Experiment gives unstrained S2Si (bulk chain structure of edge-sharing tetrahedra, Ibam) a highest zone-centre phonon of 630 cm⁻¹ (Raman). With PET-OMat-S (machine-learned potential), we obtain for HP3-S2Si ((001) biaxial strain, ε = -1.6%) (remark: without LO-TO splitting) a highest zone-center phonon of 528 cm⁻¹. With GGA-PBEsol, we obtain for Al6Ba2CuZn (R-3m) (remark: without LO-TO splitting) a highest zone-center phonon of 381 cm⁻¹. Calculations on F6GaKSn (P312) with PET-MAD-S 1.6 (machine-learned potential) (remark: without LO-TO splitting) yield a highest zone-center phonon of 509 cm⁻¹. Calculations on Al3BaSi (I4mm) with GGA-PBEsol (remark: without LO-TO splitting) yield a highest zone-center phonon of 339 cm⁻¹. Calculations on CN2Zn (I-42d) (under an applied pressure of 6 GPa) with MACE-MPA-0 (machine-learned potential) (remark: without LO-TO splitting) yield a highest zone-center phonon of 2165 cm⁻¹. With HSE06 hybrid DFT, we obtain for Ag3Al4Co (P4/mmm) (remark: without LO-TO splitting) a highest zone-center phonon of 368 cm⁻¹. With PET-OMat-S (machine-learned potential), we obtain for NaRhTe2 (P-3m1) (remark: without LO-TO splitting) a highest zone-center phonon of 196 cm⁻¹. As measured, unstrained C2CuN3 (Cmcm) has a highest zone-centre phonon of 2294 cm⁻¹ (powder, Raman and infrared spectroscopy). With HSE06+D3, we obtain for C2CuN3 (Cmcm) ((001) biaxial strain, ε = +2%) (remark: without LO-TO splitting) a highest zone-center phonon of 2491 cm⁻¹. When unstrained Ga2MnSe4 (I-4) is measured, the highest zone-centre phonon is 255.3 cm⁻¹ (single crystal, 295 K, polarised Raman). With r2SCAN meta-GGA, we obtain for Ga2MnSe4 (I-4) ((001) biaxial strain, ε = -1.2%) (remark: without LO-TO splitting) a highest zone-center phonon of 251 cm⁻¹. Calculations on CTi3 (R-3c) (at the lattice parameters of Ti3O) with GFN1-xTB (tight binding) (remark: without LO-TO splitting) yield a highest zone-center phonon of 473 cm⁻¹. Calculations on ordered SrSe0.25S0.5Te0.25 (Pmmm) (at the lattice parameters of Ba4SeS2Te) with HSE06 hybrid DFT (remark: without LO-TO splitting) yield a highest zone-center phonon of 184 cm⁻¹. Experiment gives unstrained La2O3 (P-3m1) a highest zone-centre phonon of 408 cm⁻¹ (single crystal, Raman spectroscopy). With GGA-PBEsol, we obtain for hexagonal La2O3 (-0.75% axial strain in the [1-100] direction) (remark: without LO-TO splitting) a highest zone-center phonon of 438 cm⁻¹. With MACE-MPA-0 (machine-learned potential), we obtain for CoMn (Pm-3m) ((110) biaxial strain, ε = +1.2%) (remark: without LO-TO splitting) a highest zone-center phonon of 215 cm⁻¹. With HSE06 hybrid DFT, we obtain for Co2NiSn2 (P3m1) (remark: without LO-TO splitting) a highest zone-center phonon of 315 cm⁻¹. Calculations on F5GeSb (C2/c) with r2SCAN meta-GGA (remark: without LO-TO splitting) yield a highest zone-center phonon of 486 cm⁻¹. With r²SCAN+rVV10, we obtain for Cu2O2PbSe2Sr (P3m1) (at the lattice parameters of SrPbCu2O2S2) (remark: without LO-TO splitting) a highest zone-center phonon of 541 cm⁻¹. Calculations on Mg2NbO6Sc (Fm-3m) with MACE-MPA-0 (machine-learned potential) (remark: without LO-TO splitting) yield a highest zone-center phonon of 879 cm⁻¹. Calculations on Ni2Sc3Zn (P4/mmm) with MACE-MPA-0 (machine-learned potential) (remark: without LO-TO splitting) yield a highest zone-center phonon of 205 cm⁻¹. Measurements on GeSe (gamma, hexagonal layered, P63mc) find a highest zone-centre phonon of 269 cm⁻¹ (Raman spectroscopy). Calculations on orthorhombic GeSe with rVV10 (remark: without LO-TO splitting) yield a highest zone-center phonon of 209 cm⁻¹. Calculations on Ti2AlAg (P4/mmm) with HSE06 hybrid DFT (remark: doubtful: a missing or small moment may come from starting with too little spin, or none; without LO-TO splitting) yield a highest zone-center phonon of 307 cm⁻¹. Calculations on Ca2PtSe (P4/mmm) with GGA-PBEsol (remark: without LO-TO splitting) yield a highest zone-center phonon of 205 cm⁻¹. Calculations on D03-ordered AlFe3 ((001) biaxial strain, ε = -1%) with SevenNet-0 (machine-learned potential) (remark: without LO-TO splitting) yield a highest zone-center phonon of 341 cm⁻¹. Calculations on Mg5Te6Zn (P-31m) with PET-MAD-S 1.6 (machine-learned potential) (remark: without LO-TO splitting) yield a highest zone-center phonon of 288 cm⁻¹. Calculations on V2CuSi (P4/mmm) with HSE06 hybrid DFT (remark: without LO-TO splitting) yield a highest zone-center phonon of 352 cm⁻¹.